A neutral vacancy on the Hf sublattice in FeB-type hafnium monosilicide (Pnma) (Hf-rich environment, 32 atoms per supercell) was studied in GGA-PBE, where its ΔE_f equals 3.45 eV.
the CoGeNiSi(1 0 0) surface (P2₁) (9.0-Å-thick slab) was studied in revPBE, where its electron work function equals 4.28 eV.
Within rev-vdW-DF2, a neutral vacancy on the Se sublattice (site 1 of 3) in ordered WSe₁.₅Te₀.₅ (P3m1) (relative to the pure elements, supercell of 24 atoms) is found to have a ΔE_f of 3.36 eV.
Within LDA, the (001) surface of Cs2Se (Pnma) (16.0 Å film) is found to have an electron affinity (EA) of 1.54 eV.
Within RPBE, Ge substituting for Ga (site 2 of 2) in InGa2AlO6 (R3) (1 in 8) (remark: doubtful: it includes the strain energy of another functional's geometry) is found to have a substitution energy E_sub of 1.79 eV.
Within GGA-PBE, the (100) surface of LiMnAsO4 (I-4) (10.0 Å film) is found to have a maximum local spin moment of 4.420 μ_B.
A neutral vacancy on the Ge sublattice (site 2 of 6) in Ge₆Si₅Sn (P3m1) (relative to the pure elements, supercell of 48 atoms) was studied in r²SCAN (remark: doubtful: a label or description may not fit the structure that was computed), where its ΔE_f equals 1.39 eV.
Within revPBE, a 2D slab of S₄SnZr (P2/m) (2L) is found to have an ionization energy of 6.48 eV.
Within GGA-PBE, Cu₂Ge₂La (I4/mmm) is found to have a density of electronic states g(E) within roughly 0.2 eV on either side of the Fermi level of 0.287 states/eV per atom.
C₂N₂Nb₃Ta (I4/mmm) was studied in r²SCAN, where its density of electronic states g(E) within roughly 0.4 eV on either side of the Fermi level equals 0.400 states/eV per atom and its E_mix (ref. Nb₂CN and Ta₂CN, both P4/mmm) equals 2.101 meV/atom.
Within GGA-PBEsol, AgNaO (I4/mmm) is found to have a length of lattice vector a of 9.360 Å and a cell parameter along the c axis of 4.638 Å. Experiment gives it a = 9.52, c = 4.617 Å (diffraction).
A (0001)-oriented surface of tin dioxide (SnO₂) (P3₁21) (8.3-Å-thick slab) was studied in HSE06@PBE, where its ionization energy equals 8.78 eV. In the lab, SnO2 (P42/mnm) shows an ionisation energy of 7.9 eV (valence band maximum relative to vacuum).
CsK₃O₆Pb₂ (Pm) was studied in HSE03 (remark: doubtful: it includes the strain energy of another functional's geometry), where its E_mix (ref. Cs₂PbO₃ and K₂PbO₃, both Cmcm) equals -3.351 meV/atom.
Within rev-vdW-DF2, Au on the Cu site in Al₃CuNi (P3̄m1) (1 out of 6) is found to have a density of electronic states g(E) within roughly 0.4 eV on either side of the Fermi level of 0.205 states/eV per atom.
Within rSCAN, a neutral vacancy on the Zr sublattice (site 5 of 5) in ScZr (P3m1) (Sc-rich environment, 40 atoms per supercell) (remark: doubtful: it includes the strain energy of another functional's geometry) is found to have a ΔE_f of 2.31 eV.
the CaCoMnP₂(1 0 0) surface (I4̄m2) (3.8-Å-thick slab) was studied in GGA-PBEsol (remark: doubtful), where its density of electronic states g(E) within roughly 0.2 eV on either side of the Fermi level equals 1.260 states/eV per atom.
ordered GeS₀.₂₅Te₀.₇₅ (Pm) was studied in r²SCAN+rVV10, where its heat of formation equals -0.07 eV per atom.
the CaF₄Pb(0 1 0) surface (P2₁/m) (7.5-Å-thick slab) was studied in GGA-PBE, where its electron affinity (EA) equals 1.87 eV.
MgCdCl4 (C2/m) was studied in MACE-MPA-0+D3(BJ) (machine-learned potential), where its isotropic shear modulus μ (Hill approximation) equals 14.46 GPa, its Hill-averaged Young's modulus equals 36.43 GPa and its ν (Hill average) equals 0.259.
Pb on the Sc site in B₃O₆Sc (C2) (1 out of 4) was studied in GGA-PBE, where its net spin magnetic moment per cell equals 1 μ_B and its maximum local spin moment equals 0.145 μ_B.
Within GGA-PBE, the ordered InP₀.₈As₀.₂(1 0 0) surface (Imm2) (4.2-Å-thick slab) is found to have an average nearest-neighbor distance ⟨d_NN⟩ of 2.525 Å, an extent of the slab's atomic coordinates along the surface normal of 3.017 Å and a minimum interatomic distance of 2.510 Å.
Within GGA-PBE, BGaP₂ (P3m1) (remark: doubtful) is found to have an average ε_∞ of 10.30 and a long-wavelength refractive index n_∞ averaged over polarisation directions of 3.209.
Within GGA-PBEsol, the (100) surface of InAl2As2Sb (Imm2) (8.4 Å film) is found to have a γ_surf of 0.60 J m-2.
A (1 1 0)-oriented surface of behierite (BO₄Ta) (13.2-Å-thick slab) was studied in GGA-PBE, where its electron affinity (EA) equals 4.61 eV.
Within HSE06@PBE, the GaO₃Y(0 0 1) surface (C2/m) (18.1-Å-thick slab) is found to have an ionization energy of 7.90 eV.
Within GGA-PBE, a neutral vacancy on the O sublattice in Cr₂O₄V (Fd3̄m) (relative to the pure elements, supercell of 28 atoms) (remark: doubtful: it includes the strain energy of another functional's geometry) is found to have a ΔE_f of 4.83 eV.
The (110) surface of IrRhAl2 (P4/mmm) (8.4 Å film) was studied in optB88-vdW, where its density of electronic states g(E) within roughly 0.2 eV on either side of the Fermi level equals 0.432 states/eV per atom.
the Fe₄Ni(0 0 1) surface (I4/mmm) (21.3-Å-thick slab) was studied in PET-OMat-S (machine-learned potential), where its γ_surf equals 2.56 J m-2.
Within HSE06+D3(BJ), Ti6Si6C11As (Cm) (close pair) is found to have a calculated largest energy gap near the Fermi level of 1.057 eV and a calculated E_LUMO − E_HOMO of 0.138 eV.
Within r²SCAN, a (110) film of ZnSe (about 8 Å thick, with Te for the outermost Se) is found to have an ionization energy of 5.25 eV.
Within GGA-PBE, a 2D slab of titanium disulfide (TiS₂) (P3̄m1) (3L) (remark: doubtful) is found to have a density of electronic states g(E) within roughly 0.2 eV on either side of the Fermi level of 0.146 states/eV per atom.
the Hf₂O₆PbSr(1 0 0) surface (I4̄2m) (11.4-Å-thick slab) was studied in GGA-PBEsol, where its ionization energy equals 5.74 eV.